DFT results

* PtI3 (C2/c, no. 15): HSE06 theoretical electronic band gap 1.01 eV
* HfWC2 (R-3m, no. 166): r2SCAN theoretical electronic band gap 0.00 eV
* Cs2NaGaAs2 (Ibam, no. 72): HSE06 theoretical electronic band gap 1.78 eV
* K2PdCl4 (P4/mmm, no. 123): HSE06 theoretical electronic band gap 3.23 eV [lab value: optical gap = 1.83 eV (single crystal, 8 K, optical absorption)]
* Na2PbCl6 (P312, no. 149): HSE06 theoretical electronic band gap 2.55 eV
* HgSn(BO3)2 (R-3, no. 148): r2SCAN theoretical electronic band gap 2.36 eV
* NpHfN2 (R-3m): r2SCAN theoretical electronic band gap 0.00 eV
* Os2MnAl (Fm-3m, no. 225): r2SCAN theoretical electronic band gap 0.00 eV
* CaSnS2 (I41/amd), start: r²SCAN: GW (G₀W₀@r²SCAN) theoretical electronic band gap 1.14 eV
* BaPtBiAs (Cmcm): r²SCAN+rVV10 theoretical electronic band gap 0.00 eV
* LiBi2SbO6 (P2_1/c, no. 14): DD-r²SCANH with spin-orbit coupling theoretical electronic band gap 4.20 eV
* CaVO3Cl (Pnma): HSE06 theoretical electronic band gap 4.16 eV
* Li2BiI2 (P-3m1): r²SCAN+rVV10 theoretical electronic band gap 0.75 eV
* HfBeB (P6_3/mmc, no. 194): r²SCAN+rVV10 theoretical electronic band gap 0.00 eV
* CdCrO4 (I4_1/amd, no. 141): HSE06 theoretical electronic band gap 3.54 eV
* Na2Au3Sn (R-3m, no. 166): r2SCAN theoretical electronic band gap 0.00 eV